First-principles data

| compound | space group | case | method | result | expt. |
|---|---|---|---|---|---|
| ordered Hf0.5Ti0.5O2 | I41/a, no. 88 | - | r²SCAN | calculated band gap 3.70 eV | Hf0.5Ti0.5O2 (orthorhombic, Pbcn): optical gap 3.42 eV (film, annealed, indirect allowed transition, XPS Hf:Ti 0.38:0.62, optical absorption) |
| Zr2SiN4 | Fd-3m, no. 227 | - | r²SCAN | modulus of elasticity in shear 142 GPa; tensile modulus 355 GPa | - |
| Fe4RuSi5 | R-3m, no. 166 | - | r²SCAN | calculated band gap 0.00 eV | - |
| MoReSi2 | P-6m2, no. 187 | - | r²SCAN | average volume per atom 14.4 Å³ per atom | - |
| zinc-blende BeS | - | - | r²SCAN's bands and phonons, by Fröhlich's formula | Fröhlich parameter max(α_e, α_h) with r²SCAN phonons 0.7 | - |
| MgTi2Ta2N6 | C2, no. 5 | - | r²SCAN | spectral width of the transparent region above the lowest plasmon frequency 0.00 eV; hyperbolic window width ΔE 0.00 eV; chroma C* 11; CIE L* 58; a* value -7; b* color value (+ yellow, − blue) -9 | - |
| SiSeS | Pmmn, no. 59 | - | rev-vdW-DF2 | density 3.40 g/cm^3; formation energy with respect to competing phases 64 meV/atom | SiSeS (phase not stated): density 2.67 g/cm³ (orthorhombic, shock-synthesised, X-ray density) |
| ScTe | P-6m2 | - | r²SCAN+rVV10, from the Fermi surface | mean intraband plasma frequency 2.28 eV | - |
| Ba2Sr3Rh2Pd2Ge4H5F | Imm2, no. 44 | - | GGA-PBEsol | enthalpy of formation -0.91 eV per atom | - |
| ordered Ga0.25Al0.75As | P-43m, no. 215 | temperature: 300 | r²SCAN | lattice thermal conductivity along [001] at 300 K obtained by solving the BTE with r2SCAN force constants 48.48 W/(m·K) | - |
| NaInSe2 | R-3m | - | r²SCAN | ion-clamped dielectric constant 6.48 | - |
| ordered Hg0.2Cd0.8Te | R3m, no. 160 | - | G0W0 with spin-orbit coupling | calculated band gap 0.97 eV | Hg0.2Cd0.8Te (alloy, F-43m): band gap 1.05 eV (300 K, optical transmission) |
| CaZn2 | P63/mmc | - | r²SCAN with the coupling to phonons | electronic heat capacity coefficient γ_el (r2SCAN functional) 4.05 mJ/(mol K²) | - |
| SbAs2Se2 | R-3m, no. 166 | - | vdW-DF-cx | calculated band gap 0.00 eV | - |
| NF3 | R3m, no. 160 | - | HSE | calculated band gap 8.98 eV | - |
| Li3SnSb3Te7 | R3, no. 146 | - | r²SCAN | modulus of elasticity in shear 18 GPa; tensile modulus 45 GPa | - |